crystal  space group  system  functional  remark  result  experiment
Ag-Ni-Al compound AgNiAl2  No. 25  under an applied pressure of 16 GPa  DFT (PBEsol)  -  near-Fermi-level density of states (DOS, window half-width ≈ 0.2 eV) 0.364 states/eV per atom; average v_F 6.696 10⁵ m/s  -
CuGaS2  P63/mmc  -  PBE+U  -  cell volume per atom 20.1 Å³ per atom  CuGaS2 (I-42d): volume = 18.72 Å³/atom (diffraction)
NaAuC2N2  No. 148  -  SevenNet-l3i5 (machine-learned potential)  -  cell volume per atom 18.3 Å³ per atom  -
WVS4 (tungsten vanadium sulfide)  -  two-dimensional (2D) nanosheet  DFT-LDA  doubtful: it includes the strain energy of another functional's geometry  ΔH_f -1.03 eV per atom  -
Mn-Ir-Pt compound Mn6IrPt  No. 187  -  DFT (PBE)  -  ΔH_f -0.18 eV per atom  -
HfSe2  -  sheet, +0.5% biaxial strain in its plane  DFT (PBE)  -  valence band maximum below the vacuum level 6.48 eV  -
GaAl2N3 (gallium aluminum nitride)  No. 156  -  HSE06 hybrid DFT  -  calculated smallest valence-to-conduction band gap at the same k-point 4.327 eV  GaAl2N3 (alloy, P63mc): band gap = 4.87 eV (film, optical transmittance and reflectance)
Fe-Pd compound FePd  No. 221  under an applied pressure of 1.5 GPa  CHGNet 0.3.0 (machine-learned potential)  not the ground state  cell volume per atom 13.8 Å³ per atom  -
HfWMo2N4 (hafnium tungsten molybdenum nitride)  No. 12  +1% isotropic strain within the (001) plane  DFT (PBE)  -  near-Fermi-level density of states (DOS, window half-width ≈ 0.2 eV) 0.372 states/eV per atom; strain energy E_s 4.431 meV/atom; average in-plane stress (tensile positive) 6.856 GPa  -
Hf3ZrO8  P-42m  -3% uniaxial strain along [001]  DFT (PBEsol)  -  cell volume per atom 10.7 Å³ per atom  -
LiLaTi2O6 (lithium lanthanum titanium oxide)  No. 121  -  r2SCAN meta-GGA  -  cell volume per atom 11.3 Å³ per atom  -
TiW  Cmmm  -0.8% biaxial strain in the (010) plane  TPSS  -  near-Fermi-level density of states (DOS, window half-width ≈ 0.2 eV) 1.356 states/eV per atom; average v_F 4.066 10⁵ m/s  -
Hg  P6/mmm  +1.6% uniaxial strain along [0001], other dimensions held  DFT (PBE)  -  strain energy E_s 0.449 meV/atom; σ_uniaxial (tensile > 0) 0.317 GPa  -
Ca3ZnO4 (calcium zinc oxide)  No. 187  -  DFT (PBE)  -  ΔH_f -2.46 eV per atom  -
Ti-Mo-Al compound Ti5MoAl10  No. 99  -  r2SCAN meta-GGA  -  near-Fermi-level density of states (DOS, window half-width ≈ 0.4 eV) 0.452 states/eV per atom  -
Co-Ag-Al compound CoAgAl2  No. 123  +2% axial strain along [001] at fixed cross-section  DFT (PBEsol)  -  lowest zone-center optical phonon frequency (negative if imaginary) 81.97 1/cm  -